LaCo2B2 (I4/mmm) | r2SCAN meta-GGA | a-axis lattice constant 3.583 Å | c 10.26 Å | crystallographic density D_x 7.022 g/cm3 | average distance from each atom to its closest neighbor 2.194 Å | shortest B–neighbor distance in the first coordination shell 1.976 Å | d_max from B to its first coordination shell 1.976 Å; vs measured: a = 3.61, c = 10.2 Å (polycrystal, powder X-ray diffraction)
Si₄Ge₃Sn (Cmm2) | DFT (PBEsol) | median optical excitation energy 3.095 eV
CuAgSi4N6 (P-6m2) | r²SCAN+rVV10 | crystallographic density D_x 4.758 g/cm3 | average distance from each atom to its closest neighbor 1.740 Å | a-axis lattice constant 2.932 Å | c 34.49 Å | average distance from the Si site to its 2 nearest neighbors 1.705 Å
Y₂TaNbO₈ (P1̄) | HSE06 hybrid DFT | calculated band gap E_g 5.1 eV
Co2AgCu (I-4m2) | SevenNet-l3i5 (machine-learned potential) | bulk modulus B_0 152 GPa
Sn₂MgO₃ (Pmn2₁) | MVS | calculated band gap E_g 1.5 eV
Ti₇As (I4/mmm) | TASK | DOS within ~0.2 eV of E_F 1.008 states/eV per atom
diantimony trisulfide (R3̄c), at a pressure of 0.5 GPa | HSE06 hybrid DFT | a-axis lattice constant 7.560 Å | c 17.05 Å | crystallographic density D_x 4.011 g/cm3 | average distance from each atom to its closest neighbor 2.531 Å | shortest Sb–neighbor distance in the first coordination shell 2.531 Å | d_max from Sb to its first coordination shell 3.102 Å; vs measured: Sb2S3 (stibnite, Pnma) at ambient pressure: density = 4.63 g/cm³ (specific gravity of mineral)